First-principles data

| compound | space group | system | theory | remark | calculated band gap E_g [eV] | expt. |
|---|---|---|---|---|---|---|
| ordered KCl0.75Br0.25 | R-3m, no. 166 | - | GGA-PBEsol | - | 4.55 | - |
| WSeTe | P-6m2, no. 187 | (0001) plane strained biaxially by +1%, remaining dimensions unchanged | HSE06@PBE | - | 0.93 | - |
| AuIn | P4/mmm, no. 123 | +2% [001] uniaxial strain | revPBE+D3(BJ) | - | 0.00 | unstrained AuIn (phase not stated): band gap = 0 eV (a metal, no gap) |
| NiFe | Pmmn, no. 59 | (001) biaxial strain, ε = +2% | LDA | - | 0.00 | - |
| Na6LiAuS4 | C2/m, no. 12 | - | PBE0 | - | 4.26 | - |
| V2GeO4F2 | Pnma, no. 62 | (100) biaxial strain, ε = -2% | r²SCAN | doubtful: the run may have ended in a false, metastable or unconverged electronic or spin state | 0.00 | - |
| vacancy-ordered double perovskite Cs2TeCl6 | Fm-3m, no. 225 | - | HSE06@PBE | - | 3.42 | optical gap = 2.51 eV (powder, optical absorption edge) |
| antifluorite Rb2S | Fm-3m | -1% biaxial strain in the (001) plane | HSE06@PBE | - | 2.91 | - |